Computed values

At the DFT (LDA) level, hexagonal SrMgSi in P6_3/mmc shows a V/N of 25 A^3/atom. According to DFT-r2SCAN, tetragonal ThBiSb in I4/mmm has a V/N of 31 A^3/atom. As measured, MgS (Fm-3m) has a volume of 17.61 Å³/atom (diffraction). At the DFT-r2SCAN level, wurtzite MgS shows a V/N of 23 A^3/atom. At the DFT-PBEsol level, tetragonal LiLa2Cu2 in P4/mbm shows a V/N of 23 A^3/atom. Experimentally, AgBiS2 (P-3m1) has a volume of 22.79 Å³/atom (diffraction). At the r2SCAN+D4 level, cubic AgBiS2 in Fd-3m shows a V/N of 22 A^3/atom. At the DFT-PBE level, tetragonal NaBiF4 in P4/mmm shows a V/N of 15 A^3/atom. At the DFT-r2SCAN level, CoSc(BO3)2 in R-3 shows a V/N of 9 A^3/atom. At the DFT-r2SCAN level, Sb2AsF9 in Ama2 shows a V/N of 17 A^3/atom. As measured, AgNbO3 (Pbcm) has a volume of 12.15 Å³/atom (292 K, diffraction). According to DFT-r2SCAN, orthorhombic AgNbO3 in Pmc2_1 has a V/N of 12 A^3/atom. At the DFT-r2SCAN level, tetragonal ThAu2Be2 in I4/mmm shows a V/N of 17 A^3/atom. Measurements on BiCl3 (Pna21) find a volume of 27.58 Å³/atom (diffraction). At the r2SCAN+rVV10 level, BiCl3 in R-3 shows a V/N of 31 A^3/atom. At the DFT-r2SCAN level, orthorhombic YBC in Cmcm shows a V/N of 13 A^3/atom. At the DFT-r2SCAN level, orthorhombic LiAu2Sn in Pmmn shows a V/N of 18 A^3/atom. Experimentally, RbHfF5 (P21/c) has a volume of 14.90 Å³/atom (diffraction). At the DFT-r2SCAN level, RbHfF5 in Cmce shows a V/N of 15 A^3/atom. At the r2SCAN+rVV10 level, rhombohedral Rb2BiSe6 in R-3 shows a V/N of 31 A^3/atom. According to DFT-HSE06, tetragonal Ba2ZnMoO6 in P4/mmm has a V/N of 14 A^3/atom. At the DFT-r2SCAN level, PtInGa in F-43m shows a V/N of 20 A^3/atom. At the r2SCAN+rVV10 level, orthorhombic SiHBr in Pnma shows a V/N of 22 A^3/atom. According to r2SCAN+rVV10, Tl3(BH4)Br2 in C222 has a V/N of 19 A^3/atom. According to r2SCAN+D4, tetragonal ZnZrTe in P4/nmm has a V/N of 22 A^3/atom. According to DFT-r2SCAN, hexagonal RhBO3 in P6_322 has a V/N of 9 A^3/atom. According to r2SCAN+U, cubic In5Cr3O12 in I2_13 has a V/N of 12 A^3/atom. According to HSE06+D3, Si4CH3Cl in P3 has a V/N of 15 A^3/atom. At the DFT-r2SCAN level, Ruddlesden-Popper Sr2ZrO4 in I4/mmm shows a V/N of 15 A^3/atom.